EuMg2Sb2 (#164) | PBE | shear modulus G: 26 GPa | Young's modulus: 63 GPa
CsMgBr3 (Pm-3m) | r²SCAN+rVV10 | shear modulus G: 19.3 GPa | Young's modulus: 48 GPa
orthorhombic calcium metagermanate perovskite | r2SCAN | shear modulus G: 116.3 GPa | Young's modulus: 292 GPa [experimental value: shear modulus 109.5 GPa (ultrasonic interferometry with synchrotron X-rays)]
TlBaCl5 (#15) | r²SCAN+rVV10 | shear modulus G: 6 GPa | Young's modulus: 17 GPa
NaBiF4 (P3) | r²SCAN+rVV10 | shear modulus G: 35 GPa | Young's modulus: 92 GPa
GdCoC2 (#38) | r2SCAN | shear modulus G: 98 GPa | Young's modulus: 248 GPa
LaEuHf3N5 (#160) | r2SCAN | shear modulus G: 140 GPa | Young's modulus: 340 GPa
cubic Laves phase GdPt2 | PBE | shear modulus G: 72.8 GPa | Young's modulus: 189 GPa